Computed values

an independent-particle absorption spectrum (r2SCAN, shifted to HSE06's gap) predicts that Na3Nb3O6(BO3)2 (space group P-62m) has an optical birefringence at 589 nm of 0.081, a real part of the complex refractive index at 589 nm of 2.05 and a computed absorption onset relative to the band gap of 0.78 eV.

r2SCAN+rVV10 gives SrAg₂ (space group No. 74) an ω_p (maximum over directions) of 4.97 eV and a plasma frequency anisotropy (ω_p,max − ω_p,min) of 0.85 eV.

anisotropic Eliashberg theory in r2SCAN predicts that LaYSn₆ (space group No. 225) has a r2SCAN superconducting critical temperature from the anisotropic Eliashberg equations of 6.0 K.

HSE06 predicts that PbTi(BO₃)₂ (space group No. 148) has a computed band gap of 4.09 eV.

r2SCAN predicts that NaNbMoB₆ (space group No. 160) has a crystallographic density D_x of 5.64 g/cm3, an E_coh per atom of 5.99 eV per atom and a Fermi-level density of states of 0.08 per eV per atom.

r2SCAN gives Cu₂BeSiSe₄ (space group No. 82) a crystallographic density D_x of 5.07 g/cm3, an E_compound − E_competing phases of 3 meV atom⁻¹ and an E_coh per atom of 3.81 eV per atom.

an independent-particle absorption spectrum (r2SCAN+rVV10, shifted to HSE06's gap) gives Rb₃TaSe₄ (space group No. 62) an optical birefringence at 589 nm of 0.027, a real part of the complex refractive index at 589 nm of 2.24 and a computed absorption onset relative to the band gap of 0.19 eV.

r2SCAN predicts that B19 AuCd (space group Pmma) has a mean atomic volume of 18.8 A^3/atom. When it is measured, the volume is 18.27 Å³/atom (diffraction).